First-principles data

Crystal, Symmetry, Case, expt., Theory, Remark, Result
CuHg3S4, Pmm2, +2% biaxial strain in the (010) plane, -, DFT-PBE, -, average DOS within approximately ±0.2 eV of the Fermi level 0.426 states/eV per atom
PdB, Pnma, -, -, DFT-r2SCAN, -, ρ_calc 9.083 g/cm^3; mean nearest-neighbour distance 1.976 Å; unit cell dimension a 6.491 Å; lattice constant b 3.177 Å; lattice parameter c 4.157 Å; mean bond length between the Pd site and its 7 nearest neighbours 2.450 Å
CuMnO2, P-1, -, "ordered moment = 3.05 μB (triclinic, magnetically ordered, powder, for Mn, earlier neutron diffraction)", DFT-r2SCAN, -, harmonic average of the effective mass of holes over crystal directions 2.051 m_e; maximum site-projected spin moment 3.699 μ_B
fcc ruthenium metal, -, -, Ru (P63/mmc): volume = 13.57 Å³/atom (diffraction), DFT-PBEsol, -, cell volume per atom 13.4 A^3/atom
NbZrC2, R-3m, on the lattice of HfZrC2, -, DFT (LDA), -, average DOS within approximately ±0.2 eV of the Fermi level 0.343 states/eV per atom; Fermi-surface average of vF 5.943 10⁵ m/s
Ag3NO4, P-43n, -, -, DFT-PBEsol, -, average DOS within approximately ±0.4 eV of the Fermi level 0.205 states/eV per atom
AlNi, R-3m, -, AlNi (Pm-3m): volume = 11.96 Å³/atom (diffraction), DFT-PBE, -, cell volume per atom 12.6 A^3/atom
manganese(II) sulfide (MnS), P6_3/mmc, -, "MnS (α, Fm-3m): ordered moment = 5 μB (for Mn, low temperature, neutron diffraction)", DFT-PBEsol, -, density of states at the Fermi level 0.043 states/eV per atom; maximum site-projected spin moment 3.894 μ_B
NbVW2, P2/m, -2.4% uniaxial strain along [010], -, DFT-PBE, -, cell volume per atom 15.8 A^3/atom
ordered In0.5Ga0.5P0.5As0.5, P3m1, -, -, DFT-PBE, doubtful, G_VRH 28.30 GPa; Hill Young's modulus EH 72.96 GPa; second-order elastic constant C11 92.68 GPa; second-order elastic constant C12 44.26 GPa; second-order elastic constant C13 29.83 GPa; second-order elastic constant C33 127.4 GPa
Sr3HfTi2O9, P4/mmm, -, -, PBE+U, -, cell volume per atom 13.1 A^3/atom
ordered TiSi0.5Ge0.5, C2/m, +5.4% shear strain between [001] and [010], -, DFT (LDA), doubtful, Fermi-surface average of vF 3.423 10⁵ m/s
ordered Ta1.5Nb0.5O5, Pmm2, +1% biaxial strain in the (100) plane, -, DFT-PBEsol, -, average electron effective mass 0.55 m_e
BiSbS3, -, 2D sheet, -, DFT-PBE, -, mean nearest-neighbour distance 2.755 Å; height difference Δz between the highest and lowest atoms 6.579 Å; unit cell dimension a 3.987 Å; average distance from the S site to its first coordination shell 2.834 Å
YScInN3, P3m1, -, -, DFT-PBEsol, without LO-TO splitting, highest optical phonon frequency at Γ 587 cm-1
CoPtNi2, Pmmm, -, -, DFT (LDA), doubtful: it includes the strain energy of another functional's geometry, E_form -0.01 eV atom⁻¹